Simulation summary

compound & space group & theory & calculated bandgap [eV] & lab value \\
\hline
high-temperature LaIr$_{2}$Si$_{2}$ & - & r²SCAN & 0.0 & band gap = 0 eV (a metal, no gap) \\
LaSeO3F & P21/m & HSE & 5.9 & - \\
SrCaB$_{4}$C$_{4}$ & I422, #97 & r2SCANh & 1.1 & - \\
Ba4CaTe5 & R-3m & HSE & 2.2 & - \\